Computed values

* alpha-Fe2O3 (space group R-3c): revTPSS elastic tensor component C33 276 GPa, elastic tensor component C44 73.5 GPa, elastic tensor component C66 80.0 GPa; vs lab value: C33 299.2 GPa (single crystal, 298 K, ultrasonic), C44 85 GPa (hematite, single crystal, 298 K, sample quality questionable), C66 93.5 GPa (hematite, single crystal)